| Formula | Space group | Case | Functional | Remark | Result | measured |
|---|---|---|---|---|---|---|
| UPt | Cmcm, #63 | +1.2% isotropic strain within the (001) plane | PBEsol | doubtful: a label or description may not fit the structure that was computed | magnetic moment 0.50 μB per atom | unstrained UPt (CrB type, Cmcm): saturation moment per atom 0.1 μB (approximate, magnetization) |
| ordered Sc₀.₇₅Al₀.₂₅N | C2/m, #12 | - | LDA | doubtful: it includes the strain energy of another functional's geometry | ΔE relative to the P2/m configuration -8.400 meV per atom | - |
| Pb₂CdBr₆ | P3̄1m, #162 | - | r2SCAN+rVV10 | - | V/N 33.4 Å³ per atom | - |
| monoclinic FeNbO4 | P2/c | +1% biaxial strain in the (001) plane | MACE-MPA-0 (machine-learned potential) | - | V/N 11.5 Å³ per atom | unstrained FeNbO4 (P2/c): volume 10.82 Å³/atom (diffraction) |
| Co4Cu3 | R-3m | - | r2SCAN | - | N(E) within ~0.2 eV of E_F 0.518 states/eV per atom; spin polarisation in the vicinity of the Fermi level -47.68 %; largest atomic spin magnetic moment 1.872 μ_B | - |
| Pb₂GeO₄ | I4/mmm, #139 | 16 GPa | PBEsol | - | CBM effective mass 0.25 m_e | - |
| KLaSe₂ | R3̄m, #166 | - | PBEsol | - | V/N 31.4 Å³ per atom | - |
| V2CoMg | F-43m | - | PBEsol | doubtful: a reported test of magnetic order or of stability may not show what is said of it | magnetic moment 0.73 μB per atom | - |
| Ir₃B₂ | Imma, #74 | uniaxial ε_[001] = -1.5%, ε_⊥ = 0 | r2SCAN | - | average nearest-neighbour interatomic distance 2.105 Å; d_min(Ir–first shell) 2.056 Å; longest Ir–X distance (X = first-shell neighbor) 2.307 Å | - |
| FeRh2Al4 | I4/mmm | - | RPA@PBEsol | doubtful: it includes the strain energy of another functional's geometry | formation energy from the elements -0.67 eV per atom | - |
| AuZnI₃ | C2/m, #12 | - | HSE06 | doubtful: the cell's symmetry or starting geometry may have kept it from a lower structure | calculated electronic band gap 1.85 eV | - |
| LaAg2O4 | I41/a | +0.75% biaxial strain in the (001) plane | PBEsol | - | calculated electronic band gap 0.00 eV | - |
| BaAg₂GeSSe₃ | Cm, #8 | -1.5% strain applied along the [100] axis | r2SCAN | - | calculated smallest direct gap 0.956 eV | - |
| Mn₂Pt₅Co | P3m1, #156 | +1.5% isotropic strain within the (0001) plane | r2SCAN | - | calculated electronic band gap 0.00 eV | - |
| 4H-ZnS | P6₃mc, #186 | - | HSE06@PBE | - | calculated smallest direct gap 3.437 eV | band gap 3.85 eV (4H) |
| WC-type ZrTe | - | +3% strain applied along the [11̄00] axis | PET-MAD-S 1.6 (machine-learned potential) | - | V/N 24.7 Å³ per atom | unstrained ZrTe (P-6m2): volume 23.68 Å³/atom (diffraction) |
| PtCuZn₄ | C2/m, #12 | - | PBEsol | - | V/N 13.4 Å³ per atom | - |
| Ba4Pd4Li3AuZn4 | R3m | - | r2SCAN | - | V/N 24.5 Å³ per atom | - |
| Cu₄FeAl₅ | P4/mmm, #123 | - | MACE-MPA-0 (machine-learned potential) | - | formation energy from the elements -0.23 eV per atom | - |
| K₂MoF₆ | P3̄m1, #164 | - | BLYP | - | formation energy from the elements -2.93 eV per atom | - |
| B₃AlAs₄ | Amm2, #38 | - | PBEsol+D3 | - | calculated electronic band gap 0.25 eV | - |
| AlP₂N₃ | P3̄m1, #164 | - | rev-vdW-DF2 | - | V/N 12.4 Å³ per atom | - |
| Mg4Sn3 | Immm | at 2 GPa | PBEsol | - | V/N 22.2 Å³ per atom | - |
| K3WO4F | P-43m | - | HSEsol | doubtful | hole conductivity effective mass (directional harmonic mean) 5.401 m_e | - |